DFT results

We ran DFT-PBEsol on Ti2W3Mo5Re4 (P4/mmm, no. 123) and found that its E_form is -0.16 eV per atom.

When CaMg(O2)2 (P2_1/c, no. 14) (gap: G0W0) is calculated with the Bethe-Salpeter equation (on r2SCAN's bands), the S1 exciton binding energy (BSE) is 2.829 eV, the energy of the first bright exciton relative to the lowest singlet exciton is 1837 meV, the E(first non-dark singlet) − E(S1) is 0.000 meV, the total oscillator strength density of the lowest-lying bright exciton is 0.26 per nm³, the oscillator strength of the first bright exciton along its strongest polarization direction is 0.8 per nm³ and the energy of the lowest singlet exciton relative to the lowest triplet is 1159.8 meV.

When gadolinium pyrosilicate (P2_1/c, no. 14) is calculated with DFT-r2SCAN, the cutoff MFP giving half of the total lattice thermal conductivity at 300 K by the BTE with the r2SCAN meta-GGA is 24.3 nm and the four-phonon contribution to the total scattering rate of heat-carrying phonons at 300 K (BTE, r2SCAN) is 6.0 %.

When Ir2Si3S3 (R-3, no. 148) (temperature: 900, bands: hse06, carriers: holes, doping: 19) is calculated with perturbation theory (r2SCAN), the optical dielectric constant (AMSET input) is 10.6.

We ran DFT-PBEsol on titanium dioxide (C2/m, no. 12) and found that its net magnetization is 0.00 μ_B/atom.

When ZnGaAlSiN4 (I-4) (temperature: 600, bands: hse06, doping: 21) is calculated with r2SCAN's bands fitted to HSE06's (with spin-orbit coupling), the band gap (+) or band overlap (−) of the band structure used, in HSE06 with SOC is 4.48 eV.

When MgS5 (P4_2, no. 77) is calculated with DFT-HSE06, the computed Eg is 2.95 eV.

When AgZnInF6 (R3, no. 146) is calculated with r2SCAN+rVV10, the cell volume per atom is 14.0 Å^3/atom.

We ran r2SCAN+rVV10 on the (101) surface of Y2BiTe4 (Imma) and found that its E_surf is 0.45 J/m².

When Sm3O3(PO4) (C2/m) is calculated with DFT-r2SCAN (remark: 4f levels left out), the computed Eg is 4.73 eV.

We ran r2SCAN-L on RuBe4Al (F-43m, no. 216) and found that its crystallographic density Dx is 4.79 g cm⁻³.

We ran r2SCAN+rVV10 on LiCdAl3P4 (P-4m2, no. 115) and found that its computed Eg is 1.41 eV.

When AgInTe2 (I-42d) is calculated with AMSET without the carriers' screening of phonons (r2SCAN's bands fitted to HSE06's, with spin-orbit coupling), the p-type carrier mobility at 300 K computed with AMSET is 110 cm²/Vs, the AMSET-calculated p-type power factor maximized over carrier concentration at 300 K is 9.2 μW/(cm K²), the Seebeck coefficient calculated with AMSET at 300 K and a hole concentration of 10¹⁹ cm⁻³ is 250 uV/K, the maximum p-type thermoelectric figure of merit at 300 K (assumed κL) is 0.22, the hole mobility μh at 300 K along the second-highest-mobility axis (AMSET) is 97 cm²/Vs and the 1/τ_POP (holes, pure crystal, 300 K) is 32.0 per ps. When it is measured, the hole mobility is 5.83 cm²/(V s) (polycrystal, 96% dense, 5.2e+16 carriers per cm³, 295 K, Hall mobility, Hall effect).

When grossite (calcium dialuminate) is calculated with DFT-r2SCAN, the crystallographic density Dx is 2.90 g cm⁻³, the E_hull (compound itself excluded from the hull) is 3 meV/atom and the cohesion energy is 6.34 eV per atom. Experimentally, it has a density of 2.9 g/cm³ (specific gravity).

When HfGaSb (P4/nmm) is calculated with r2SCAN+rVV10, the crystallographic density Dx is 9.76 g cm⁻³, the E_hull (compound itself excluded from the hull) is 133 meV/atom, the cohesion energy is 4.58 eV per atom and the DOS at the Fermi level is 0.69 per eV per atom.

We ran DFT-r2SCAN on Li4MgZr15N20 (Pm, no. 6) and found that its crystallographic density Dx is 6.06 g cm⁻³, its E_hull (compound itself excluded from the hull) is 8 meV/atom, its cohesion energy is 6.50 eV per atom and its DOS at the Fermi level is 0.16 per eV per atom.